At the r²SCAN+U shifted to the HSE06 gap level, CsCo(SO4)2 in P-1 shows a refractive index extrapolated to infinite wavelength of 1.77, an optical permittivity ε<sub>opt</sub> of 3.13, a real part of the complex refractive index at 589 nm of 1.89, a birefringence in the long-wavelength limit of 0.193, a birefringence at a wavelength of 589 nm of 0.314 and a threshold energy for direct absorption of 1 per micrometer of 2.75 eV.
According to r²SCAN+U shifted to the HSE06 gap, NaNiPdO<sub>4</sub> in Imma, orthorhombic has a refractive index extrapolated to infinite wavelength of 2.49, an optical permittivity ε<sub>opt</sub> of 6.22, a real part of the complex refractive index at 589 nm of 2.78, a birefringence in the long-wavelength limit of 0.254, a birefringence at a wavelength of 589 nm of 0.255 and a threshold energy for direct absorption of 1 per micrometer of 2.30 eV.
According to r²SCAN+rVV10 shifted to the HSE06 gap, KBa<sub>2</sub>PaSe<sub>5</sub> in Immm, orthorhombic has a refractive index extrapolated to infinite wavelength of 2.31, an optical permittivity ε<sub>opt</sub> of 5.35, a real part of the complex refractive index at 589 nm of 2.63, a birefringence in the long-wavelength limit of 0.105, a birefringence at a wavelength of 589 nm of 0.049 and a threshold energy for direct absorption of 1 per micrometer of 2.19 eV.
At the r²SCAN shifted to the HSE06 gap level, Li<sub>6</sub>Zr<sub>6</sub>HCl<sub>18</sub> in P1, triclinic shows a refractive index extrapolated to infinite wavelength of 2.23, an optical permittivity ε<sub>opt</sub> of 4.98, a real part of the complex refractive index at 589 nm of 2.09, a birefringence in the long-wavelength limit of 0.036, a birefringence at a wavelength of 589 nm of 0.167 and a threshold energy for direct absorption of 1 per micrometer of 1.06 eV.
According to r²SCAN+U shifted to the HSE06 gap, Ca<sub>2</sub>BeMnO<sub>5</sub> in Cmc2<sub>1</sub>, orthorhombic has a refractive index extrapolated to infinite wavelength of 2.06, an optical permittivity ε<sub>opt</sub> of 4.26, a real part of the complex refractive index at 589 nm of 2.14, a birefringence in the long-wavelength limit of 0.162, a birefringence at a wavelength of 589 nm of 0.193 and an Abbe value of 17.
Measurements on TiNb2O7 (alloy, C2/m) find a refractive index of 2.37 (at 589 nm, spectroscopic ellipsometry). According to r²SCAN shifted to the HSE06 gap, TiNb2O7 in Cm has a refractive index extrapolated to infinite wavelength of 2.19, an optical permittivity ε<sub>opt</sub> of 4.80, a real part of the complex refractive index at 589 nm of 2.27, a birefringence in the long-wavelength limit of 0.039, a birefringence at a wavelength of 589 nm of 0.043 and an Abbe value of 21.
At the r²SCAN shifted to the HSE06 gap+SOC level, elpasolite BiNaCs2Br6 shows a refractive index extrapolated to infinite wavelength of 1.95, an optical permittivity ε<sub>opt</sub> of 3.80, a real part of the complex refractive index at 589 nm of 2.06, an Abbe value of 10, a threshold energy for direct absorption of 1 per micrometer of 3.37 eV and a calculated offset of the absorption onset above the band gap of 0.27 eV.
At the r²SCAN+U shifted to the HSE06 gap level, MnNb<sub>2</sub>O<sub>6</sub> (manganese niobate) in C2/m, monoclinic shows a refractive index extrapolated to infinite wavelength of 2.12, an optical permittivity ε<sub>opt</sub> of 4.50, a real part of the complex refractive index at 589 nm of 2.18, a birefringence in the long-wavelength limit of 0.188, a birefringence at a wavelength of 589 nm of 0.209 and an Abbe value of 26.
According to r²SCAN+rVV10 shifted to the HSE06 gap, BaYAgSe2S in Cmcm has a refractive index extrapolated to infinite wavelength of 2.52, an optical permittivity ε<sub>opt</sub> of 6.33, a real part of the complex refractive index at 589 nm of 2.69, a birefringence in the long-wavelength limit of 0.048, a birefringence at a wavelength of 589 nm of 0.065 and a threshold energy for direct absorption of 1 per micrometer of 2.71 eV.
At the r²SCAN shifted to the HSE06 gap level, AgF6GaRb2 in Fm-3m shows a refractive index extrapolated to infinite wavelength of 1.51, an optical permittivity ε<sub>opt</sub> of 2.27, a real part of the complex refractive index at 589 nm of 1.52, an Abbe value of 77, a threshold energy for direct absorption of 1 per micrometer of 5.61 eV and a calculated offset of the absorption onset above the band gap of 1.10 eV.
In experiments on Ag3SbS3 (R3c), the refractive index is 3.1 (pyrargyrite, at 589 nm) and the size of the birefringence is 0.203 (pyrargyrite, at 589 nm). According to r²SCAN shifted to the HSE06 gap, pyrargyrite silver thioantimonite has a refractive index extrapolated to infinite wavelength of 2.76, an optical permittivity ε<sub>opt</sub> of 7.61, a real part of the complex refractive index at 589 nm of 3.09, a birefringence in the long-wavelength limit of 0.134, a birefringence at a wavelength of 589 nm of 0.210 and a threshold energy for direct absorption of 1 per micrometer of 2.50 eV.
According to r²SCAN shifted to the HSE06 gap, Rb<sub>2</sub>SOF<sub>4</sub> in Cmcm, orthorhombic has a refractive index extrapolated to infinite wavelength of 1.57, an optical permittivity ε<sub>opt</sub> of 2.46, a real part of the complex refractive index at 589 nm of 1.59, a birefringence in the long-wavelength limit of 0.109, a birefringence at a wavelength of 589 nm of 0.119 and an Abbe value of 47.
According to r²SCAN+rVV10 shifted to the HSE06 gap, NH<sub>4</sub>HS<sub>2</sub>O<sub>7</sub> in P2<sub>1</sub>/c, monoclinic has a refractive index extrapolated to infinite wavelength of 1.55, an optical permittivity ε<sub>opt</sub> of 2.40, a real part of the complex refractive index at 589 nm of 1.56, a birefringence in the long-wavelength limit of 0.029, a birefringence at a wavelength of 589 nm of 0.030 and an Abbe value of 81.
At the r²SCAN+U shifted to the HSE06 gap level, NbV<sub>3</sub>O<sub>8</sub> in Cm, monoclinic shows a refractive index extrapolated to infinite wavelength of 2.32, an optical permittivity ε<sub>opt</sub> of 5.38, a real part of the complex refractive index at 589 nm of 2.59, a birefringence in the long-wavelength limit of 0.329, a birefringence at a wavelength of 589 nm of 0.646 and a threshold energy for direct absorption of 1 per micrometer of 2.28 eV.
According to r²SCAN shifted to the HSE06 gap, InO(OH) (indium oxyhydroxide) in Pmn2<sub>1</sub>, orthorhombic has a refractive index extrapolated to infinite wavelength of 1.89, an optical permittivity ε<sub>opt</sub> of 3.56, a real part of the complex refractive index at 589 nm of 1.93, a birefringence in the long-wavelength limit of 0.011, a birefringence at a wavelength of 589 nm of 0.012 and an Abbe value of 31.
According to r²SCAN shifted to the HSE06 gap, SrCaSn in Pnma, orthorhombic has a refractive index extrapolated to infinite wavelength of 3.66, an optical permittivity ε<sub>opt</sub> of 13.4, a real part of the complex refractive index at 589 nm of 3.96, a birefringence in the long-wavelength limit of 0.023, a birefringence at a wavelength of 589 nm of 0.871 and a threshold energy for direct absorption of 1 per micrometer of 0.91 eV.
At the r²SCAN+rVV10 shifted to the HSE06 gap level, BaSb2S4 in P21/c shows a refractive index extrapolated to infinite wavelength of 2.83, an optical permittivity ε<sub>opt</sub> of 8.03, a real part of the complex refractive index at 589 nm of 3.24, a birefringence in the long-wavelength limit of 0.325, a birefringence at a wavelength of 589 nm of 0.545 and a threshold energy for direct absorption of 1 per micrometer of 2.32 eV.
At the r²SCAN+rVV10 shifted to the HSE06 gap level, KPb2LaBr8 in P2/m shows a refractive index extrapolated to infinite wavelength of 1.97, an optical permittivity ε<sub>opt</sub> of 3.86, a real part of the complex refractive index at 589 nm of 2.04, a birefringence in the long-wavelength limit of 0.055, a birefringence at a wavelength of 589 nm of 0.061 and an Abbe value of 18.
According to r²SCAN+U shifted to the HSE06 gap, Sm3Ti3O8Se2 in P21/m has a refractive index extrapolated to infinite wavelength of 2.34, an optical permittivity ε<sub>opt</sub> of 5.47, a real part of the complex refractive index at 589 nm of 2.50, a birefringence in the long-wavelength limit of 0.219, a birefringence at a wavelength of 589 nm of 0.320 and a threshold energy for direct absorption of 1 per micrometer of 2.19 eV.
According to r²SCAN+U+rVV10 shifted to the HSE06 gap, GeV<sub>2</sub>Br<sub>6</sub> in C2/m, monoclinic has a refractive index extrapolated to infinite wavelength of 2.14, an optical permittivity ε<sub>opt</sub> of 4.60, a real part of the complex refractive index at 589 nm of 2.23, a birefringence in the long-wavelength limit of 0.091, a birefringence at a wavelength of 589 nm of 0.105 and an Abbe value of 17.
According to r²SCAN+rVV10 shifted to the HSE06 gap, CsAgPSe3 in P21/c has a refractive index extrapolated to infinite wavelength of 2.36, an optical permittivity ε<sub>opt</sub> of 5.56, a real part of the complex refractive index at 589 nm of 2.52, a birefringence in the long-wavelength limit of 0.193, a birefringence at a wavelength of 589 nm of 0.195 and a threshold energy for direct absorption of 1 per micrometer of 2.79 eV.
At the r²SCAN+rVV10 shifted to the HSE06 gap level, Sr<sub>2</sub>LaPaP<sub>4</sub> in P2/m, monoclinic shows a refractive index extrapolated to infinite wavelength of 3.36, an optical permittivity ε<sub>opt</sub> of 11.3, a real part of the complex refractive index at 589 nm of 3.55, a birefringence in the long-wavelength limit of 0.276, a birefringence at a wavelength of 589 nm of 0.764 and a threshold energy for direct absorption of 1 per micrometer of 1.00 eV.
According to r²SCAN+rVV10 shifted to the HSE06 gap, SiTeCl in C2/m, monoclinic has a refractive index extrapolated to infinite wavelength of 2.30, an optical permittivity ε<sub>opt</sub> of 5.30, a real part of the complex refractive index at 589 nm of 2.46, a birefringence in the long-wavelength limit of 0.533, a birefringence at a wavelength of 589 nm of 0.686 and a threshold energy for direct absorption of 1 per micrometer of 2.99 eV.
At the r²SCAN shifted to the HSE06 gap level, CsSc(SeO<sub>3</sub>)<sub>2</sub> in Pnma, orthorhombic shows a refractive index extrapolated to infinite wavelength of 1.79, an optical permittivity ε<sub>opt</sub> of 3.20, a real part of the complex refractive index at 589 nm of 1.82, a birefringence in the long-wavelength limit of 0.127, a birefringence at a wavelength of 589 nm of 0.137 and an Abbe value of 39.